1. rhombohedral BaTiO3 in R3m, -2.4% uniaxial strain along [1-100], other dimensions held: ωB97X calculated bandgap energy 8.59 eV; vs experiment: BaTiO3 (perovskite): band gap 3.2 eV (approximate, undoped)
2. RbMgAgTe2 in I-4m2: PBEsol calculated bandgap energy 1.46 eV
3. Ba₂ZrPbO₆ in Fm3̄m: TM calculated bandgap energy 2.48 eV
4. SrPd₂P₂ in P4/mmm: HSE06 calculated bandgap energy 0.00 eV; vs experiment: SrPd2P2 (ThCr2Si2 type, I4/mmm): band gap 0 eV (a metal, no gap)
5. half-Heusler TiPtGe in F-43m, +1.5% biaxial strain in the (110) plane: N12-SX calculated bandgap energy 1.58 eV
6. Th₂NPO in P3m1: HISS calculated bandgap energy 2.28 eV
7. Ba₃VSe₅ in I4/mcm: HSE06 calculated bandgap energy 1.16 eV
8. ZrReSn₂S₈ in C2/m: HSE06 calculated bandgap energy 0.00 eV
9. chalcostibite copper antimony disulfide in Pnma, +0.5% uniaxial strain along [001]: HSE06 calculated bandgap energy 1.60 eV; vs experiment: unstrained CuSbS2 (Pnma): band gap 1.5 eV (approximate)
10. Sn3Se4Te2 in P3m1, at 1 GPa: MS-PBEl calculated bandgap energy 0.00 eV
11. MgMnSi in P4/nmm: HSEsol (remark: not the ground state) calculated bandgap energy 0.00 eV
12. GeSnO₄ in Pmmm: HSE06 calculated bandgap energy 2.74 eV
13. Ca₂YS₃ in P3̄m1, -1.5% uniaxial strain along [0001]: r2SCAN+D3(BJ) calculated bandgap energy 0.00 eV
14. MgCd₂Se₃ in Cmc2₁, -2% biaxial strain in the (001) plane: LDA calculated bandgap energy 0.98 eV
15. ilmenite-type ZnSnO3 in R-3, +3% biaxial strain in the (0001) plane, other dimensions held: DD-r2SCANH calculated bandgap energy 3.79 eV; vs experiment: unstrained ZnSnO3 (R-3): optical gap 3.7 eV (at an unstated temperature, by optical absorption)
16. Y₂IrNi₃ in R3̄m, on the lattice of Sc2IrNi3: LDA (VWN) calculated bandgap energy 0.00 eV
17. tantalum disilicide in Cmcm: HSE06 calculated bandgap energy 0.00 eV; vs experiment: TaSi2 (P6222): band gap 0 eV (a metal, no gap)
18. InAl₃N₄ in P3m1, +0.8% biaxial strain in the (0001) plane: HSE06 calculated bandgap energy 2.64 eV
19. TiIn₃N₄ in Pm: LDA calculated bandgap energy 0.00 eV
20. Hg₄SSe₂Te in P4/mmm: r2SCAN calculated bandgap energy 0.00 eV
21. K₂MgCdP₂ in P4̄m2: QSGW calculated bandgap energy 1.97 eV
22. Hf2V3Ni in R-3m, on the lattice of Ta2V3Ni: PBEsol calculated bandgap energy 0.00 eV
23. V₆GaSb in Pm3̄: PBEsol+DMFT calculated bandgap energy 0.00 eV
24. BeZn4S4Te in R3m: PBEsol calculated bandgap energy 0.23 eV